{"compound": "AlGaInScSe6", "space_group": "R3", "method": "DFT-PBEsol", "density [g/cm³]": 5.125, "⟨dNN⟩ [Å]": 2.478, "unit-cell parameter a [Å]": 6.622, "c-axis length [Å]": 18.69, "mean distance between the Se site and its first-shell neighbors [Å]": 2.730}
{"compound": "AlAuNd", "space_group": "P-62m", "method": "DFT (r2SCAN)", "formation energy from the elements [eV atom⁻¹]": -0.8}
{"compound": "K2HgGeSe4", "space_group": "I-42m", "method": "hybrid DFT (HSE06)", "calculated band-gap energy [eV]": 2.5}
{"compound": "Mg8O16Si3Ti", "space_group": "Pm", "method": "DD-r2SCANH", "calculated direct band gap [eV]": 8.340, "median optical excitation energy [eV]": 15.59}
{"compound": "BaLi4Sr2", "space_group": "Immm", "method": "DFT-PBEsol", "formation energy from the elements [eV atom⁻¹]": 0.0}
{"compound": "H6KMnNa", "space_group": "I-4m2", "method": "AM05", "maximum atom-resolved spin moment [Bohr magnetons]": 2.998}
{"compound": "Al4RhScSn", "space_group": "P4/mmm", "system": "+1% biaxial strain in the (100) plane, other dimensions held", "method": "SOGGA", "electronic DOS in a window of about ±0.2 eV centered on the Fermi energy [states/eV per atom]": 0.353, "strain-induced change in total energy [meV atom⁻¹]": 2.704, "average in-plane normal stress (+ tensile, − compressive) [GPa]": 2.492}
{"compound": "Ag2AsInS4", "space_group": "Ama2", "method": "mBEEF", "remark": "doubtful: it includes the strain energy of another functional's geometry", "relative energy E_rel (reference: I-4 ordering) [meV atom⁻¹]": -35.78}
{"compound": "NbS2 (niobium disulphide)", "space_group": "R-3m", "system": "+2.4% biaxial strain in the (0001) plane", "method": "HSE06+D3(BJ)", "calculated band-gap energy [eV]": 0.0, "experimental value": "unstrained NbS2 (P63/mmc): band gap = 0 eV (a metal, no gap)"}
{"compound": "KLiInAs", "space_group": "R3m", "method": "SCAN", "calculated band-gap energy [eV]": 0.9}
{"compound": "BiCsS2", "space_group": "R3m", "system": "on the lattice of RbBiS2", "method": "DFT-PBEsol", "⟨dNN⟩ [Å]": 2.936, "average of the 6 shortest interatomic distances from the Cs site [Å]": 3.329}
{"compound": "gamma-Cu3Sn", "space_group": "Fm-3m", "system": "at 8 GPa", "method": "DFT (r2SCAN)", "atomic volume [Å^3/atom]": 13, "experimental value": "Cu3Sn (Cmcm) at ambient pressure: volume = 14.29 Å³/atom (293 K, diffraction)"}